We ran GGA-PBE on monoclinic Li2ScTaS4 (#10) and found that its lattice constant a is 6.133 Å, its lattice constant b is 3.495 Å, its lattice constant c is 6.308 Å, its density is 4.520 g/cm³, its mean distance to the nearest neighbour is 2.543 Å and its mean distance from Ta to its 6 nearest neighbours is 2.522 Å.

When PbSnSeTe (R3m) is calculated with GGA-PBEsol, the volume is 29.5 Å³ per atom.

When rhombohedral TiIn3O6 (#146) is calculated with SevenNet-0 (machine-learned potential), the shear modulus (Hill average) is 44.12 GPa, the Young's modulus (Hill average) is 119.0 GPa, the highest zone-centre vibration of the computed cell is 505.7 cm⁻¹ and the energy of mixing from In2O3 and Ti2O3 in the R-3c structure is 11.27 meV/atom.

We ran GGA-PBE on CdSnTe3 (R3m) and found that its calculated band gap is 0.00 eV.

We ran PBE0@PBE on the (110) surface of zinc-blende SiGe (F-43m) (5.9 Å film, hydrogen-capped) and found that its calculated smallest direct gap is 2.821 eV.

When a (110) slab of orthorhombic ordered Sc0.25In0.25Al0.5N (#74) (slab thickness = 8.7 Å) is calculated with MACE-MPA-0 (machine-learned potential), the surface energy is 0.85 J/m².

When a (001) slab of cubic GdN (#225) (slab thickness = 19.7 Å) is calculated with GGA-PBEsol, the work function is 2.90 eV.

When tetragonal NbWCr2N2 (#99) is calculated with DFT-LDA, the density of states within about 0.2 eV of the Fermi level is 0.415 states/eV per atom.

When a sheet of γ-GaSe (R3m) (1 layer) is calculated with PBE+D3(BJ), the formation energy is -0.51 eV per atom.

We ran LAK on defect chalcopyrite CdGa2S4 (I-4) (remark: doubtful: it includes the strain energy of another functional's geometry) and found that its formation energy is -0.94 eV per atom.

We ran GGA-PBEsol on triclinic Li9Al4 (#2) and found that its volume is 16.3 Å³ per atom. When Li9Al4 (C2/m) is measured, the volume is 17.14 Å³/atom (diffraction).

We ran r²SCAN on a (001) slab of open-framework Si (Si24) (H-terminated 12.7 Å slab) and found that its electron affinity is 3.75 eV.

When orthorhombic ordered Ga0.8Al0.2P0.8As0.2 (#44) is calculated with PBE+D3(BJ), the hole mass (harmonic mean over directions) is 0.214 m_e.

When the neutral N self-interstitial in zinc-blende AlN (32-atom supercell) is calculated with HSE06@PBE (remark: doubtful), the calculated widest gap near the Fermi level is 1.753 eV. Measurements on undoped AlN (zinc blende, F-43m) find a band gap of 5.34 eV (indirect).

We ran GGA-PBE on a neutral Ge monovacancy (site 7 of 8) in trigonal Ge2Si (#156) (36-atom supercell) (remark: doubtful) and found that its net spin moment of the cell is 0.354 μB and its largest spin moment on one atom is 0.020 μB.

We ran GGA-PBE on triclinic ordered BeZn1.5Cd0.5Te3 (#1) and found that its hole mass (harmonic mean over directions) is 0.248 m_e.

We ran GGA-PBEsol on a film, in (110) orientation, of GaN (roughly 10 Å in thickness, outermost Ga sites occupied by Sc) and found that its electron affinity is 2.03 eV.

We ran rev-vdW-DF2 on substitutional Zn on the Al site (next to 3 Al, 3 Cu, 3 Ni and 1 Pt) in rhombohedral PtNiCuAl3 (#160) (1 of 12 replaced) (remark: doubtful: it includes the strain energy of another functional's geometry) and found that its substitution energy is 0.69 eV.

We ran LAK on substitutional Ta on the W site (site 3 of 4) in monoclinic ordered W0.875Mo0.125 (#12) (1 of 21 replaced) and found that its density of states within about 0.4 eV of the Fermi level is 0.377 states/eV per atom.

When a neutral Li-on-Hg antisite in CsCl-type LiHg (32-atom supercell) is calculated with GGA-PBEsol, the density of states within about 0.4 eV of the Fermi level is 0.321 states/eV per atom.

When the (100) surface of AgO4I (I-42m) (7.8 Å film) is calculated with PBE+D3 (remark: doubtful: it includes the strain energy of another functional's geometry), the surface energy is 0.40 J/m².

We ran PBE+D3(BJ) on a Te substitutional in trigonal Se (#154) (1.85% Te doping) and found that its calculated widest gap near the Fermi level is 0.394 eV and its calculated gap between filled and empty levels is 0.394 eV. In the lab, undoped Se (grey (trigonal), P3121) shows a band gap of 1.8 eV.

When a neutral O monovacancy (site 1 of 3) in orthorhombic ordered Hf0.25Ti0.75O2 (#21) (relative to the pure elements, supercell of 36 atoms) is calculated with r²SCAN, the formation energy is 5.99 eV.

We ran PET-OMAD-S+D3(BJ) (machine-learned potential) on W2Mo2Te3SSe4 (Pm) and found that its shear modulus (Hill average) is 40.45 GPa, its Young's modulus (Hill average) is 102.2 GPa, its highest zone-centre vibration of the computed cell is 395.5 cm⁻¹, its energy of mixing from WMoS2Se2 and WMoTe2Se2 in the Pm structure is 4.954 meV/atom and its Poisson's ratio (Hill average) is 0.263.